First-principles data

## MoNiSi (space group Pnma, #62), (010) surface, 9.0 Å film
r2SCAN meta-GGA results
WF: 4.68 eV

## Mo2CoNi (space group I4/mmm, #139), (100) surface, 5.5 Å film
r2SCAN meta-GGA results
mean nearest-neighbor separation: 2.559 Å
slab thickness d between the centres of the outermost atoms: 3.636 Å
closest atom–atom distance: 2.530 Å

## Sn3Ge3Si2C4 (space group P1)
HSE06 hybrid DFT results
theoretical band gap: 0.00 eV

## Pt12Pd3Ga (space group P4/mmm), neutral Pt vacancy (site 3 of 5), 32-atom cell
r2SCAN meta-GGA results
average outward movement of the atoms coordinating the defect site: -0.032 Å
maximum atomic displacement in the host lattice: 0.056 Å

## Li2PtO3 (space group C2/m, #12), Pb dopant on a Li site (Pb_Li) (site 1 of 3), 1 in 12
r2SCAN meta-GGA results
ΔE_sub: 4.89 eV

## Ti4FeZn (space group P4/mmm, #123)
r2SCAN meta-GGA results
unit-cell edge length a: 2.964 Å
unit-cell edge length c: 10.28 Å

## DyAgCu4 (space group F-43m, #216)
HISS results
largest local magnetic moment (spin contribution): 4.354 μ_B

## Ag4SnBi (space group F-43m, #216), Sb dopant on a Bi site (Sb_Bi), 1 in 4
PET-OMat-S (machine-learned potential) results
ΔE_sub: 0.18 eV

## La2PtNi4Sb3 (space group C222, #21), Sn dopant on a Sb site (Sn_Sb) (5-fold site), 1 in 9
HSE06 hybrid DFT results
ΔE_sub: 0.70 eV

## Ti5RhSb2 (space group I4/mcm)
PET-MAD-S 1.6 (machine-learned potential) results
mean atomic volume: 17.8 A^3/atom
expt.: volume = 18.26 Å³/atom (diffraction)

## Sr2Pt3Sn (space group R-3m, #166), neutral interstitial Pt (Pt_i), 24-atom cell, from the pure elements
r2SCAN meta-GGA results
E_form: 2.99 eV

## TiHf5NbC7 (space group Cm, #8), N dopant on a C site (N_C) (site 2 of 7), 1 in 21
r²SCAN+SOC results
electronic density of states near the Fermi level (within about 0.4 eV): 0.187 states/eV per atom

## Cd6SSe4Te (space group C2, #5)
DFT (PBEsol) results
K0: 51 GPa

## SnGe10Si (space group Cm, #8), neutral Ge vacancy (V_Ge) (site 5 of 10), 36-atom cell
HSE06 hybrid DFT results
theoretical HOMO-LUMO energy gap ΔEHL: 0.000 eV

## ordered Ba0.5Sr0.5Ge (space group Pmc21, #26)
r2SCAN meta-GGA results
mean atomic volume: 30.8 A^3/atom

## ScHfIrCo (space group F-43m, #216)
PBEsol+DMFT results
maximum PM-phase persistent d-shell moment: 0.612 μ_B
maximum instantaneous local moment of a d shell: 1.496 μ_B
quasiparticle mass renormalization: 1.817